First-principles data

Crystal; Space group; Theory; Result; experiment
CdLaCsTe3; Cmcm; r2SCAN; mean atomic volume 41.0 Å^3/atom; volume = 39.28 Å³/atom (293 K, diffraction)
AgSiP; R3m; r²SCAN+rVV10; calculated smallest direct band-gap energy Eg,dir 1.26 eV; -
CaCd2Sb2; P-3m1; phonons at Γ and the response to a field (r²SCAN+rVV10); "zero-frequency dielectric constant ε(0) given to AMSET 21.8; effective polar-optical-phonon (POP) energy 22 meV"; -
AgPdH2; R-3m; r2SCAN; net spin moment 0.00 Bohr magnetons per atom; -